Simulation summary

CdZn2SeTe2 [I-4m2, tetragonal] was studied in Stillinger-Weber (force field), where its volume equals 28.1 Å³/atom.
Within mBEEF, Ga4NAs3 [Amm2, orthorhombic] is found to have a density of states within about 0.2 eV of the Fermi level of 0.090 states/eV per atom.
Within SG4, rhombohedral LaAlO3 is found to have a calculated band gap of 3.91 eV. In experiments on it, the band gap is 5.6 eV (single crystal, optical measurement).
Within PBEsol, Cs2K2OIBr [I4mm, tetragonal] (remark: without LO-TO splitting) is found to have a highest zone-center phonon frequency of 257 cm-1.
Ac2SeSCl2 [P-4m2, tetragonal] was studied in EV93, where its calculated band gap equals 3.97 eV.
PbHfO3 [C2/m, monoclinic] was studied in HSE06, where its density equals 9.407 g/cm³, its mean distance to the nearest neighbour equals 2.086 Å, its lattice constant a equals 11.02 Å, its lattice constant b equals 3.993 Å, its lattice constant c equals 7.010 Å and its β of the conventional cell equals 96.98 °.
Ca2Au2PAs [P3m1, trigonal] (at 4 GPa) was studied in r2SCAN, where its volume equals 20.5 Å³/atom.
Within r2SCAN+rVV10, NaIn2Br3 [Immm, orthorhombic] is found to have a formation energy of -1.20 eV/atom.
Zn2Ga3AlO8 [R-3m] (-3% biaxial strain in the (0001) plane) was studied in r2SCAN, where its mean in-plane stress, positive in tension equals -13.83 GPa.
V5Cr [P4/mmm, tetragonal] was studied in PBEsol, where its volume equals 12.6 Å³/atom.
TaMo2CN2 [Cm, monoclinic] was studied in PBEsol, where its longitudinal speed of sound in a polycrystal equals 7.886 km/s, its transverse speed of sound in a polycrystal equals 4.671 km/s and its elastic Debye temperature equals 709.2 K.
CeCo2P2 [I4/mmm, tetragonal] was studied in PBEsol+SOC, where its density of states within about 0.2 eV of the Fermi level equals 0.879 states/eV per atom, its largest spin moment on one atom equals 0.645 μB and its largest orbital moment on one atom, in size equals 0.078 μB.